rutile-type IrO2, -2% uniaxial strain parallel to [110] | DFT (r2SCAN) | average Poisson strain: 0.342 %
Al2SeS (Pmn21), +0.8% uniaxial strain along [100] | DFT (PBE) | largest Se–ligand distance in the first coordination shell: 2.465 Å | average Poisson strain: -0.167 %
InTe (Pm-3m) | DFT (LDA) | cell volume per atom: 27.2 Å³/atom; vs measured: InTe (Fm-3m): volume 29.22 Å³/atom (diffraction)
KInHf2Se6 (Amm2, No. 38) | PET-OMat-S (machine-learned potential) | cell volume per atom: 29.4 Å³/atom
Sr3Ti2SnO9 (P4/mmm, No. 123), ε_biax = +1.5% in the (001) plane | DFT (PBE) (remark: doubtful) | reciprocal of the direction-averaged inverse hole effective mass: 1.227 mₑ
MgSnO3 (R32, No. 155) | rigid-ion Morse (force field) | cell volume per atom: 11.4 Å³/atom
ordered PbS0.2Se0.4Te0.4 (R3m, No. 160), biaxially strained by +2.4% in the (0001) plane, cell otherwise fixed | DFT (PBEsol) | conduction-band effective mass: 0.12 mₑ
LaOBiS2, nanosheet | HSE06@PBE | calculated minimum direct band gap: 1.309 eV
CuCd2ZnO4 (P3m1, No. 156) | DFT (PBEsol) | formation energy: -0.93 eV atom⁻¹
SiGe (I-4m2) | GFN1-xTB (tight binding) | cell volume per atom: 23.1 Å³/atom
CoFe (Cmmm, No. 65) | DFT (r2SCAN) | magnetization M: 2.38 μ_B/atom; vs measured: CoFe (Pm-3m): saturation moment per atom 2.42 μB (ordered alloy)
TiS (P-6m2), -2% uniaxial strain along [0001] | DFT (PBEsol) | unit-cell edge length a: 3.241 Å | c-axis lattice parameter: 3.122 Å | ρ: 4.672 g/cm3 | average nearest-neighbor distance: 2.437 Å | shortest S–neighbor distance in the first coordination shell: 2.437 Å | largest S–ligand distance in the first coordination shell: 2.437 Å; vs measured: unstrained TiS (P-6m2): a = 3.287, c = 3.21 Å (powder); unstrained TiS (rhombohedral, high temperature form): density 4.5 g/cm³
zinc blende AlN | DFT (r2SCAN) | bulk modulus K: 211 GPa; vs measured: AlN (wurtzite, P63mc): bulk modulus 211 GPa
Zn2SSe (P3m1), +0.5% biaxial strain in the (0001) plane | PBE+D3(BJ) | conduction-band effective mass: 0.15 mₑ
ordered CdTe0.75Se0.25 (P-43m, No. 215) | GLLB-SC | calculated bandgap energy: 1.13 eV
ordered W0.75Mo0.25Se1.75Te0.25 (P3m1, No. 156), +3% [1-100] uniaxial strain, lateral dimensions fixed | rev-vdW-DF2 | average nearest-neighbor distance: 2.565 Å | shortest Se–neighbor distance in the first coordination shell: 2.546 Å | largest Se–ligand distance in the first coordination shell: 2.575 Å